formula & symmetry & functional & bulk modulus [GPa] & experimental value \\
\hline
hexagonal BaTiO3 & - & r2SCAN meta-GGA & 155 & BaTiO3 (tetragonal perovskite, P4mm): bulk modulus 124.6 GPa (290 K, high-pressure neutron powder diffraction) \\
CaTiO3 & Cmcm, orthorhombic & r2SCAN meta-GGA & 191 & CaTiO3 (Pnma): bulk modulus 176 GPa \\
MgNi6Ge6 & P6/mmm & r2SCAN meta-GGA & 147 & - \\
Te & C2/m, monoclinic & r2SCAN+rVV10 & 45 & Te (trigonal chain structure, P3121): bulk modulus 19.4 GPa (high-pressure x-ray diffraction) \\
LaYO3 & Imma, orthorhombic & r2SCAN meta-GGA & 132 & - \\
TbGa6 & P4/nbm, tetragonal & r2SCAN meta-GGA & 70 & - \\
Bi3AsS6 & P2_1/m, monoclinic & r2SCAN+rVV10 & 29 & - \\
K2TaCl6 & Fm-3m, cubic & r2SCAN+rVV10 & 20 & - \\
LiB & P6_3/mmc, hexagonal & r2SCAN meta-GGA & 59 & bulk modulus 48 GPa \\
Ge2Sb2Te5 & Cm, monoclinic & r2SCAN+rVV10 & 32 & Ge2Sb2Te5 (fcc (metastable)): bulk modulus 39 GPa (298 K, second-order Birch-Murnaghan fit, K' fixed at 4, high-pressure X-ray diffraction) \\
ordered Hf0.5Zr0.5O2 & P-1, triclinic & r2SCAN meta-GGA & 185 & - \\
SrZrO3 & Cmcm, orthorhombic & r2SCAN meta-GGA & 160 & SrZrO3 (Pnma): bulk modulus 157 GPa (powder, quoted from McKnight et al. and Knight and Bull) \\
La5NiPb3 & P6_3/mcm, hexagonal & r2SCAN meta-GGA & 49 & - \\
TiMo3N4 & Pm-3m, cubic & r2SCAN meta-GGA & 286 & - \\